Computed values

hexagonal Ba₅I₂O₉Ru₂ (P6₃/mmc) by r²SCAN => mean atomic volume 22.5 Å³ per atom
monoclinic Cu₃Ir₈Li₄Sb₄Sc₃Sn₆Zr₇ (Pm) by r²SCAN => mean atomic volume 18.5 Å³ per atom
Ag2BeSiSe4 (I-4) by r²SCAN+rVV10 => mean atomic volume 22.0 Å³ per atom
As2P2S7 (P21/c) by r²SCAN+rVV10 => mean atomic volume 24.8 Å³ per atom; vs lab value: volume 25.00 Å³/atom (diffraction)
cubic LuRu₄Sc₂W (Fd-3m) by r²SCAN => mean atomic volume 16.3 Å³ per atom
orthorhombic CrNaO₄Ti (Pmmn) by r²SCAN => mean atomic volume 12.0 Å³ per atom
orthorhombic Cl₂In₂O₅Sr₃ (Cmc2₁) by r²SCAN+rVV10 => mean atomic volume 17.2 Å³ per atom
trigonal Ba₃Ga₃Ge₂NbO₁₄ (P321) by PBEsol => mean atomic volume 14.5 Å³ per atom
Ca24Mg7PdO32 (C2/m) by PBE0 => mean atomic volume 12.8 Å³ per atom
trigonal Ca₄Ge₂S₃ (P-3m1) by r²SCAN+rVV10 => mean atomic volume 22.7 Å³ per atom
cubic Cu₃NaO₁₂Pt₄ (Im-3) by r²SCAN => mean atomic volume 10.4 Å³ per atom
tetragonal CaSbSc (P4/nmm) by r²SCAN+rVV10 => mean atomic volume 27.0 Å³ per atom